Simulation summary

Within r²SCAN+rVV10, ZrNiAl-type HfPRu is found to have a computed band gap of 0.00 eV. In experiments on it, the band gap is 0 eV (a metal, no gap). Within DFT-HSE06, In2Pd3Zn [No. 123] (fixed Mg2Pd3Zn cell) is found to have a computed band gap of 0.00 eV. Au2LuRh [No. 123] was studied in DFT-PBEsol, where its computed band gap equals 0.00 eV. Within HSE06+D3(BJ), HILu [No. 166] is found to have a computed band gap of 0.00 eV. Within HSEsol, NiGaO3 [P63/mmc] (-0.5% biaxial strain in the (11-20) plane) (remark: doubtful) is found to have a computed band gap of 1.08 eV. Within DFT-HSE06, zinc monoarsenide [No. 61] is found to have a computed band gap of 0.92 eV. Measurements on it find a band gap of 0.9 eV (diffuse reflectance). ScAlN2 [R3m] (+2% uniaxial strain along [0001]) was studied in WC, where its computed band gap equals 2.95 eV. Within LC-ωPBE, HfNb5S12TaZr [No. 1] is found to have a computed band gap of 5.67 eV. Within DFT-HSE06, AuBa2N [No. 166] is found to have a computed band gap of 1.21 eV. Within DFT-HSE06, AlBGa2P4 [No. 38] is found to have a computed band gap of 1.65 eV. Mg4Se3Te [No. 221] ((111) plane strained biaxially by +1%) was studied in HISS, where its computed band gap equals 2.31 eV. PtSeTe [No. 156] was studied in HISS (remark: doubtful: it relaxed to a cell whose proportions differ from the given one's by over 8%), where its computed band gap equals 0.60 eV. Within DFT-HSE06, cobalt sulfarsenide [No. 31] (sheared by +3.6% between the [010] and [001] axes) is found to have a computed band gap of 0.80 eV. When unstrained CoAsS (cobaltite, Pca21) is measured, the band gap is 0.6 eV (298 K). Within DFT-r2SCAN, In4HfO8 [C2/m] is found to have a computed band gap of 2.20 eV. Within DFT-HSE06, NaLi2Fe3O6 [C2/m] is found to have a computed band gap of 2.66 eV. Within HSE12s, CuPd3Sn2 [No. 123] is found to have a computed band gap of 0.00 eV. ZnSe [P42/mnm] was studied in HSE12s, where its computed band gap equals 2.74 eV. In experiments on ZnSe (F-43m), the band gap is 2.67 eV (300 K, direct). Within DFT (LDA), GeMgO2S2Zn2 [No. 25] is found to have a computed band gap of 1.39 eV. monocalcium aluminate [No. 11] ((001) plane strained biaxially by -0.8%) was studied in DFT-HSE06, where its computed band gap equals 6.86 eV. Within DFT-HSE06, Ge2Si2VW [No. 12] is found to have a computed band gap of 0.00 eV. Within DFT-PBEsol, copper(I) tetrabromoaluminate [No. 82] is found to have a computed band gap of 2.42 eV. Measurements on CuAlBr4 (P-42c) find an optical gap of 4.39 eV (powder, diffuse reflectance onset). Mg3Hf2TiIr3Al3 [Imm2] (+0.75% biaxial strain in the (001) plane) was studied in LMBJ, where its computed band gap equals 1.09 eV. IrAlF6 [R-3] was studied in vdW-DF2, where its computed band gap equals 2.05 eV. Y2RhSi [Amm2] was studied in vdW-DF3-opt2, where its computed band gap equals 0.00 eV. Within DFT-HSE06, CsRb2Br3F6 [C2/m] is found to have a computed band gap of 4.72 eV. Within DFT-HSE06, YBiO3 [R3c] is found to have a computed band gap of 4.43 eV. Experiment gives YBiO3 (defective fluorite-type cubic, Fm-3m) a smallest direct gap of 3.6 eV (film, spectroscopic ellipsometry and optical transmission). Within DFT-PBEsol, AsGa4NP2 [No. 121] (sheared by +1.8% between the [110] and [001] axes) is found to have a computed band gap of 0.67 eV. Within DFT-PBEsol, MnFe2Si [Fm-3m] (+1.5% uniaxial strain along [001], other dimensions held) is found to have a computed band gap of 0.00 eV. Within DFT-HSE06, Rb2K2Ag2AsP [Pm] is found to have a computed band gap of 1.80 eV. Cd5SeTe4 [R3m] was studied in rev-vdW-DF2, where its computed band gap equals 0.25 eV. Experiment gives Cd5SeTe4 (alloy, F-43m) a band gap of 1.43 eV (photoluminescence). Within DFT-HSE06, CuRuTa [No. 107] is found to have a computed band gap of 0.00 eV. Within r²SCAN+SOC, AgRuTiY [No. 99] (fixed YScRuAg cell) is found to have a computed band gap of 0.00 eV.